First-principles data

In5AlN6 (space group Cm, #8) was studied in DFT-r2SCAN, where its mean atomic volume equals 14.7 A^3/atom.
Within DFT (LDA), a 2D sheet of GeAs2STe3 (remark: doubtful) is found to have an ionization potential (IP) of 5.06 eV.
Within DFT-PBE, tetragonal BaNi2As2 (space group I4/mmm, #139) is found to have a lattice constant a of 4.158 angstrom, a unit-cell edge length c of 11.86 angstrom, a mass density of 6.554 g/cm³, a ⟨d_NN⟩ of 2.587 angstrom, a shortest As–X distance (X in the first shell) of 2.367 angstrom and a longest As bond length in the first coordination shell of 2.367 angstrom. When it is measured, a = 4.112, c = 11.54 Å.
Within DFT-r2SCAN, Sr2CuO3 (space group Immm, #71) (+0.75% uniaxial strain along [010]) is found to have a longest Cu bond length in the first coordination shell of 1.981 angstrom and a ⟨ε_⊥⟩ of -0.192 %.
Zn4SSe2Te (space group Pm, #6) was studied in DFT-PBE, where its hole eff. mass (directional harmonic avg.) equals 0.244 m0.
NaAlSi (space group P4/nmm, #129) (+0.75% uniaxial strain along [001]) was studied in DFT-PBEsol, where its mean atomic volume equals 20.6 A^3/atom. In the lab, unstrained NaAlSi (P4/nmm) shows a volume of 21.03 Å³/atom (diffraction).
Within DFT-PBEsol, Mg2ZnO3 (space group C2/m) (-2% biaxial strain in the (010) plane) is found to have an electron band mass of 0.30 m0.
Pb2HfTiO6 (space group P4/mmm, #123) was studied in DFT-PBE, where its calculated E_g equals 1.68 eV.
HfNi2Si2 (space group I4/mmm, #139) (+2% biaxial strain in the (100) plane) was studied in PET-MAD-S 1.6 (machine-learned potential), where its mean atomic volume equals 13.5 A^3/atom.
Within SevenNet-0 (machine-learned potential), ThSn2O6 (space group P-31m, #162) is found to have an enthalpy of formation of -2.38 eV atom⁻¹.
Within DFT-r2SCAN, SnGe2N4 (space group P21/m) (-1% biaxial strain in the (100) plane) is found to have a lattice constant a of 8.310 angstrom, a b lattice parameter of 3.159 angstrom, a unit-cell edge length c of 8.261 angstrom, a mass density of 5.581 g/cm³, a ⟨d_NN⟩ of 1.859 angstrom and a shortest N–X distance (X in the first shell) of 1.828 angstrom.
In6AlP4As3 (space group R3m, #160) was studied in DFT (LDA), where its mean atomic volume equals 25.5 A^3/atom.
HfTiO4 (space group P21/m, #11) (at 1.5 GPa) was studied in GLLB-SC, where its calculated E_g equals 4.90 eV. Experiment gives HfTiO4 (orthorhombic, Pbcn) an optical gap of 3.42 eV (film, as deposited, indirect allowed transition, XPS Hf:Ti 0.48:0.52, optical absorption).
MgZnSn2O6 (space group Pm, #6) (+1% uniaxial strain along [010]) was studied in PET-OMAD-S (machine-learned potential), where its mean atomic volume equals 11.8 A^3/atom.
KScSiO4 (space group P63, #173) was studied in WC, where its calculated minimum direct band gap equals 4.522 eV.
InGa2PAs2 (space group P3m1) (-3.6% uniaxial strain along [1-100]) was studied in GFN1-xTB (tight binding), where its elastic strain energy equals 7.396 meV atom⁻¹ and its stress along the uniaxial loading direction (positive for tension) equals -2.716 GPa.
Within PET-OMAD-S (machine-learned potential), Ti2S3Se (space group P3m1, #156) (remark: doubtful: it includes the strain energy of another functional's geometry) is found to have an enthalpy of formation of -1.17 eV atom⁻¹.
wolframite NiWO4 (-0.75% uniaxial strain along [001]) was studied in PBEsol+U (remark: doubtful), where its hole eff. mass (directional harmonic avg.) equals 1.626 m0.
Within DFT-PBEsol, Hf2ZrMoN4 (space group P3m1, #156) (-1% biaxial strain in the (0001) plane) is found to have a lattice constant a of 3.010 angstrom, a unit-cell edge length c of 11.47 angstrom, a mass density of 11.07 g/cm³, a ⟨d_NN⟩ of 2.233 angstrom, a shortest Mo–X distance (X in the first shell) of 2.194 angstrom and a longest Mo bond length in the first coordination shell of 2.231 angstrom.
Within DFT-PBEsol, PtAg (space group P-6m2) is found to have a DOS within ~0.2 eV of E_F of 0.389 states/eV per atom and a mean Fermi velocity ⟨v_F⟩ of 8.682 10⁵ m/s.
Ba3Ni4Ge12Si4 (space group I4/mmm, #139) was studied in DFT-PBE, where its net magnetic moment μ equals 0.00 μB/atom.
Within SCAN, AuCu3Sn4 (space group P2/m, #10) (at 4.5 GPa) is found to have a DOS within ~0.2 eV of E_F of 0.301 states/eV per atom.
Mn2GaAl2Ge (space group P4mm, #99) was studied in DFT-PBE, where its enthalpy of formation equals -0.20 eV atom⁻¹.
Within PBE+D3(BJ), Ca2H2ClBr (space group P4mm, #99) is found to have a bulk modulus of 37 GPa.